Compound & Space group & System & Method & Remark & Result & measured \\
\hline
ordered MnS0.5Se0.5 & P3m1 & - & TPSS & not the ground state & average band velocity magnitude at E_F 1.584 10⁵ m/s; max. atomic spin moment m_s 4.364 Bohr magnetons & - \\
TaVC2 & P-6m2 & +2% uniaxial strain along [0001] & MS2 & doubtful & average band velocity magnitude at E_F 3.336 10⁵ m/s & - \\
hcp iridium & - & biaxially strained by +3% in the (11-20) plane & LAK & doubtful & average band velocity magnitude at E_F 5.154 10⁵ m/s & - \\
TaCo2Ag & P4/mmm & - & MS2 & - & average band velocity magnitude at E_F 3.907 10⁵ m/s & - \\
CoMn & R-3m & - & WC & - & average band velocity magnitude at E_F 3.197 10⁵ m/s & - \\
L12 PtCu3 & - & - & GGA-PBEsol & doubtful & average band velocity magnitude at E_F 5.061 10⁵ m/s & - \\
TlAlAs2 & P4/mmm & P = 4.5 GPa & r²SCAN & - & average band velocity magnitude at E_F 9.360 10⁵ m/s & - \\
europium digermanide & P6/mmm & - & LDA & - & average band velocity magnitude at E_F 3.230 10⁵ m/s; max. atomic spin moment m_s 6.492 Bohr magnetons & - \\
Ag2InSn & P-6m2 & - & r²SCAN & doubtful & average band velocity magnitude at E_F 9.843 10⁵ m/s & - \\
AgCu2Al & P-6m2 & - & LDA & - & average band velocity magnitude at E_F 9.578 10⁵ m/s & - \\
terbium dihydride & Fm-3m & biaxially strained by -2.25% in the (111) plane & LDA (VWN) & not the ground state & average band velocity magnitude at E_F 0.484 10⁵ m/s; spin polarization near the Fermi level -93.80 %; max. atomic spin moment m_s 5.887 Bohr magnetons & unstrained TbH2 (Fm-3m): ordered moment 7.6 μB (for Tb, 4.6 K, neutron diffraction) \\
TiS2 & P-3m1 & +1% biaxial strain in the (0001) plane & GGA-PBEsol & - & average band velocity magnitude at E_F 3.268 10⁵ m/s & - \\